| Formula | Symmetry | System | Functional | Calculated band gap [eV] | experiment |
|---|---|---|---|---|---|
| B20 PtAl | - | +3.6% [111] uniaxial strain | HSE06 | 0.00 | unstrained PtAl (P213): band gap = 0 eV (a metal, no gap) |
| bismuth indium sulfide (BiInS₃) | Cmc2₁ | - | HISS+SOC | 1.84 | BiInS3 (Pnma): band gap = 1.3 eV (film, 500 nm, optical absorption) |